| formula | space group | case | method | calculated E_gap [eV] | experiment |
|---|---|---|---|---|---|
| rock-salt MgS | Fm-3m | (001) facet, 10.4 Å thick | HSE06@PBE | 4.01 | - |
| alpha-GeSe | - | ultrathin sheet, 3 monolayers | r2SCAN+rVV10 | 1.24 | GeSe (Pnma): band gap 1.26 eV (nanostructure, 4 layers, diffuse reflectance) |
| Ni2GeSi | Pmm2 | (110) facet, 9.1 Å thick | r2SCAN | 0.00 | - |
| AgNO2 | Imm2 | ultrathin sheet, 1 monolayer | PBE0@PBE | 3.29 | - |